Calculated properties

C10H5ClO3 (No. 2) / rVV10 / computed band gap 2.1 eV
AlGa3Au2Ca2 (No. 8) / SevenNet-0 (machine-learned potential) / volume 20 Å³/atom
HfLa2MgO6 (No. 148) / hybrid DFT (HSE06) / computed smallest direct gap 6.453 eV / hole mass (harmonic mean over directions) 1.053 m_e
Ca2RhAlO6 (C2/m) / SevenNet-0 (machine-learned potential) (remark: without LO-TO splitting) / top optical phonon 714 cm-1
In3Ga4P3Sb4 (R3m) / DFT (r2SCAN) / computed band gap 0.0 eV
Hg3Cd2S5 (R3m) / rev-vdW-DF2 / density of states within about 0.2 eV of the Fermi level 0.050 states/eV per atom
VOF2 (Imm2), spins 90° spiral / LDA+U / largest spin moment on one atom 0.764 μB / energy relative to the parallel start -0.131 meV per V atom
β-Li3PO4 / DFT (PBEsol) / lattice constant a 6.097 Å / lattice constant b 5.229 Å / lattice constant c 4.842 Å / density 2.491 g/cm³ / mean distance to the nearest neighbour 1.693 Å / shortest distance from P to its first shell of neighbours 1.552 Å; vs observed: a = 6.115, b = 5.234, c = 4.845 Å (on the paper's own axes), density = 2.46 g/cm³ (lithiophosphate, measured specific gravity)
Zn3Sn2CdO6 (No. 99) / MS2 / computed band gap 0.0 eV
In4Al3N2As5 (R3m) / DFT (r2SCAN) / energy of formation -0.3 eV/atom
CoTaScSi2 (No. 12) / PET-OMat-S (machine-learned potential) / volume 15 Å³/atom
BiSb3SeTe5, 2D sheet / DFT (PBEsol) (remark: doubtful) / ionization energy 5.0 eV
Cd8IrCu3 (No. 221), lattice fixed to that of Cu3IrIn8 / r2SCAN+SOC / density of states within about 0.4 eV of the Fermi level 0.389 states/eV per atom
PtNiW2 (No. 63) / DFT (PBEsol) / density of states within about 0.4 eV of the Fermi level 0.813 states/eV per atom / energy relative to the Pmmm order 11.47 meV/atom
Sn2In3PdAg2Cu4 (No. 6), uniaxially strained by +2% along [001] / DFT (PBEsol) / volume 19 Å³/atom
Au4SeS (No. 166) / DFT (r2SCAN) (remark: doubtful: it relaxed to a cell whose proportions differ from the given one's by over 8%) / density of states within about 0.4 eV of the Fermi level 0.512 states/eV per atom